Simulation summary

Calculations on a (001) slab of Ir₂Ni [Pnma] (3.9 Å film) with DFT-HSE06 yield a DOS near E_F (about ±0.2 eV) of 0.450 states/eV per atom, a spin polarisation of the electronic states near the Fermi level of -14.51 % and a largest atomic spin magnetic moment of 1.132 μB.

With SOGGA, we obtain for In incorporated on the Ge sublattice (In(Ge)) in Ta₂V₂GeSi [P4mm] (1 in 4) (remark: doubtful: it includes the strain energy of another functional's geometry) a substitution energy of 2.42 eV.

Calculations on Fe₂Co₅RuGa₈ [I4/mmm] with DFT-r2SCAN yield a density ρ of 9.034 g cm⁻³, an avg. NN distance r_NN of 2.489 Å, a unit-cell edge length a of 4.032 Å, a unit cell dimension c of 24.08 Å, an average distance between Co and its 8 nearest neighbours of 2.478 Å and an average distance between Ru and its 8 nearest neighbours of 2.522 Å.

Calculations on the (100) surface of Cu2GeS3 [Imm2] (9.4 Å film) with DFT-PBEsol yield a theoretical band gap E_g of 0.26 eV. Experiment gives bulk Cu2GeS3 (Cc) a band gap of 1.59 eV (exciton photoluminescence).